Simulation summary

When the (001) surface of Ti18Al5Sn7N9 [Cm] is calculated with r2SCAN, the specific surface energy is 0.46 J m-2.

When a RbBe2(BO3)F2(0001) slab [R32, no. 155] (terminated at a different atomic plane) is calculated with r2SCAN (remark: may be polar), the specific surface energy is 1.69 J m-2.

We ran HSEsol on Cu3PSe4 [I-42m, no. 121] and found that its net spin moment is 0.00 μ_B/atom.

When a Ti13Re3Pt16N6(100) slab [Pm-3m, no. 221] is calculated with r2SCAN, the specific surface energy is 2.19 J m-2.

We ran G0W0@r²SCAN on CaO [P63/mmc, no. 194] and found that its minimum vertical band gap from one-shot GW with spin-orbit coupling is 6.31 eV and its calculated G₀W₀+SOC gap difference Eg(direct) − Eg(fundamental) is 0.22 eV.

When a Cs2PtGe2(010) slab [Cmcm, no. 63] is calculated with r²SCAN+rVV10 (remark: perhaps lowered by a distortion), the specific surface energy is 0.34 J m-2.

When a neutral Br vacancy defect in Cs2AgBiBr6 double perovskite is calculated with r²SCAN+rVV10, the change in net spin moment caused by a single vacancy is 1 μ_B.

When Th3PaC4 [Cm, no. 8] is calculated with r2SCAN, the net spin moment is 0.00 μ_B/atom.

When Sc2Hf5O13 [P1, no. 1] (ion: Cu, by: interstitial, directions: 1) is calculated with HSE06 (on a learned potential's structures, which DFT didn't relax again where its forces were small, with any size correction from that potential's own relaxations, and in HSE06's lattice) (remark: here with no correction for the supercell's size), the HSE06 migration barrier of interstitial Cu along the lowest-energy path is 1.53 eV.

We ran r2SCAN on Ta36AuSi17C18 [P-6m2, no. 187] and found that its formation energy is -0.56 eV/atom.

We ran G0W0@r²SCAN (with r²SCAN's spin-orbit coupling added) on Zr3TeO8 [Pca21, no. 29] and found that its minimum vertical band gap from one-shot GW with spin-orbit coupling is 4.42 eV and its calculated G₀W₀+SOC gap difference Eg(direct) − Eg(fundamental) is 0.00 eV.

When Cr3N4 [P-6m2, no. 187] is calculated with r2SCAN, the atomic volume is 8.2 Å³ per atom.

When a H interstitial in Zn3BeTe4 [R3m, no. 160] is calculated with the study of a defect (r²SCAN+rVV10, against HSE06's band edges), the E_f(defect) at EF = (EV + EC)/2 for the most favorable chemical potentials is 1.13 eV.

We ran r²SCAN+rVV10 on Ca3Mg2As2Te2 [P-3m1] and found that its calculated energy band gap is 1.70 eV.

We ran r2SCAN on Cs2AgVS4 [Fddd, no. 70] and found that its formation energy is -1.17 eV/atom.

When GeS [P21/m, no. 11] is calculated with HSE06, the calculated minimum direct band gap is 1.00 eV and the calculated electronic band gap Eg with SOC included is 0.79 eV. In experiments on GeS (Pnma), the smallest direct gap is 1.59 eV (single crystal, 295 K, photoreflectance). In experiments on GeS (orthorhombic distorted rocksalt, Pnma), the band gap is 1.7 eV.

We ran r²SCAN+rVV10 on Sr10Sb2Te7 [I-4m2, no. 119] and found that its atomic volume is 37.7 Å³ per atom.

We ran HSE06 on Mg4VO5 [I4/m] and found that its maximum local moment m_max is 2.20 μ_B, its saturation magnetic polarisation Js is 0.00 T and its E(lowest non-FM order) − E(FM) is -41 meV per magnetic atom.

When MgNi4O8 [R-3m, no. 166] is calculated with r²SCAN+U+rVV10, the calculated energy band gap is 0.75 eV.

We ran HSE06 on Sr9Bi2Te6 [Cmc21, no. 36] and found that its calculated energy band gap is 1.13 eV.

We ran r²SCAN+rVV10 on a K2Ge2SiO7(10-1) slab [P21, no. 4] and found that its specific surface energy is 0.85 J m-2.

We ran r2SCAN on Ac3BSe6 [Cmc21, no. 36] and found that its crystallographic density Dx is 6.31 g/cm³, its decomposition energy (negative if stable) is 99 meV atom⁻¹ and its cohesive energy is 4.95 eV/atom.

We ran r²SCAN+U on MnFeVSb2(PO4)6 [R3, no. 146] and found that its crystallographic density Dx is 3.67 g/cm³ and its decomposition energy (negative if stable) is -1 meV atom⁻¹.

We ran r2SCAN on a Sc2Hf5Nb3C10(71-1) slab [C2/m, no. 12] and found that its specific surface energy is 1.68 J m-2.